{"compound": "Sc3AlGa2N6", "space_group": "C2/m", "system": "neutral gallium vacancy, 36 atoms per supercell, pure elements as reference", "method": "PET-MAD-S 1.6+D3(BJ) (machine-learned potential)", "formation enthalpy [eV]": 6.37}
{"compound": "WZ InP", "method": "DFT (PBE)", "a [Å]": 4.198, "unit-cell parameter c [Å]": 6.888, "density [g/cc]": 4.606, "average distance from each atom to its closest neighbor [Å]": 2.573, "shortest interatomic distance d_min [Å]": 2.573, "expt.": "InP (F-43m): density = 4.78 g/cm³ (single crystal, 298 K); InP (P63mc): a = 4.142, c = 6.801 Å (nanostructure, X-ray diffraction)"}
{"compound": "Ba2PdO3", "space_group": "Immm", "system": "(010) surface, d_slab = 8.3 Å", "method": "r²SCAN+rVV10", "remark": "doubtful: it includes the strain energy of another functional's geometry", "surface energy σ [J m-2]": 1.14}
{"compound": "Al", "system": "(311) surface, d_slab = 3.6 Å", "method": "WC", "workfunction [eV]": 4.47, "expt.": "Al (Fm-3m): work function = 4.24 eV (298 K, contact potential difference)"}
{"compound": "GeSi2N4", "space_group": "P21/m", "system": "(010) surface, d_slab = 5.9 Å", "method": "HSE06@PBE", "calculated minimum direct band gap [eV]": 2.865}
{"compound": "BN", "system": "(10-10) film, about 9 Å thick", "method": "SCAN", "E_vac − E_CBM [eV]": 2.37}
{"compound": "ordered Mg0.125Zn0.875O", "space_group": "P3m1", "system": "neutral zinc vacancy (site 4 of 7), 48-atom supercell", "method": "DFT (PBE)", "mean radial shift ⟨Δr⟩ of the defect's first neighbours (negative if inward) [Å]": 0.248, "largest displacement of a host atom [Å]": 0.252}
{"compound": "Ga2AlAsSb2", "space_group": "Imm2", "system": "(010) surface, d_slab = 8.5 Å", "method": "HSE06 hybrid DFT", "E_vac − E_CBM [eV]": 3.78}
{"compound": "In3GaTe4", "space_group": "I-42m", "system": "(100) surface, 4.1 Å film", "method": "r2SCAN meta-GGA", "surface energy σ [J m-2]": 0.22}
{"compound": "ordered Ta0.75Nb0.25", "space_group": "Cmmm", "method": "DFT (PBE)", "average volume per atom [Å³/atom]": 18.3}
{"compound": "bcc Fe", "system": "(001) surface, d_slab = 9.8 Å", "method": "AM05", "remark": "doubtful: it includes the strain energy of another functional's geometry", "surface energy σ [J m-2]": 3.20, "expt.": "Fe (bcc, Im-3m): mean surface energy = 2.1 J/m²"}
{"compound": "ZrMoN2", "space_group": "P-6m2", "system": "(11-20) surface, 4.4 Å film", "method": "DFT (PBE)", "mean density of states in a window of roughly ±0.2 eV centred on EF [states/eV per atom]": 0.744}
{"compound": "ordered Hf0.5Ti0.5GeSi", "space_group": "F222", "method": "PET-OMat-S (machine-learned potential)", "B0 [GPa]": 122}
{"compound": "Ga3PAs2", "space_group": "P63mc", "system": "(10-10) surface, d_slab = 10.2 Å", "method": "DFT (PBEsol)", "surface energy σ [J m-2]": 0.63}
{"compound": "La2Sb", "space_group": "I4/mmm", "system": "(100) surface, d_slab = 9.3 Å", "method": "revPBE", "mean density of states in a window of roughly ±0.2 eV centred on EF [states/eV per atom]": 1.325}
{"compound": "wurtzite BeTe", "system": "(11-20) surface, d_slab = 16.0 Å", "method": "DFT (PBE)", "calculated minimum direct band gap [eV]": 2.240, "expt.": "bulk BeTe (zinc blende, F-43m): smallest direct gap = 4.1 eV (300 K, optical reflection)"}
{"compound": "SrCu2Ga", "space_group": "R-3m", "system": "(11-20) surface, d_slab = 6.4 Å", "method": "DFT (PBEsol)", "surface energy σ [J m-2]": 1.05}
{"compound": "RbMgBO3", "space_group": "P63/mmc", "system": "neutral magnesium vacancy, 36-atom supercell", "method": "mBJ", "net spin magnetization integrated over the cell [μ_B]": 2, "maximum site-projected spin moment [μ_B]": 0.169}
{"compound": "HfTaC2", "space_group": "Cm", "system": "nitrogen substituting for carbon (site 1 of 6), 8.33% N substitution", "method": "r²SCAN+rVV10", "mean density of states in a window of roughly ±0.4 eV centred on EF [states/eV per atom]": 0.254}
{"compound": "ordered PdSi0.5Ge0.5", "space_group": "Pmc21", "system": "(010) surface, d_slab = 12.3 Å", "method": "DFT-LDA", "workfunction [eV]": 4.65}
{"compound": "Fe2PtNi9", "space_group": "P-3m1", "system": "(0001) surface, 6.2 Å film", "method": "DFT (PBE)", "remark": "doubtful", "net magnetization [Bohr magnetons per atom]": 1.08}
{"compound": "ordered GaP0.25As0.25Sb0.5", "space_group": "P1", "system": "neutral antisite gallium on the antimony sublattice (site 1 of 2), 32-atom supercell", "method": "r2SCAN meta-GGA", "mean density of states in a window of roughly ±0.4 eV centred on EF [states/eV per atom]": 0.143}
{"compound": "ordered SrHf0.5Ti0.5O3", "space_group": "I4/m", "system": "neutral strontium vacancy, 40-atom supercell", "method": "DFT (PBEsol)", "mean radial shift ⟨Δr⟩ of the defect's first neighbours (negative if inward) [Å]": 0.112, "largest displacement of a host atom [Å]": 0.232}
{"compound": "Bi4Sb2Te9", "space_group": "P-1", "system": "germanium substituting for antimony, 1 of 4 replaced", "method": "vdW-DF-cx", "remark": "doubtful: it includes the strain energy of another functional's geometry", "substitutional energy [eV]": 0.21}